Simulation summary

[r2SCAN and r2SCAN+rVV10] SiSe2 (space group P2_1/c): static permittivity = 6.6
[r2SCAN] alpha-Na2S2 (remark: without LO-TO splitting): top optical phonon = 480 cm⁻¹ [measured: Na2S2 (P63/mmc): highest zone-centre phonon = 450 cm⁻¹ (powder, Raman)]
[PBEsol+U] MgCrF6 (space group R-3) (remark: without LO-TO splitting): top optical phonon = 640 cm⁻¹
[r2SCAN] Cu4Er3Si4 (space group Immm): rms displacement along one axis at 0 K (Er) = 0.031 Å, rms displacement along one axis at 0 K (Cu) = 0.045 Å, rms displacement along one axis at 0 K (Si) = 0.048 Å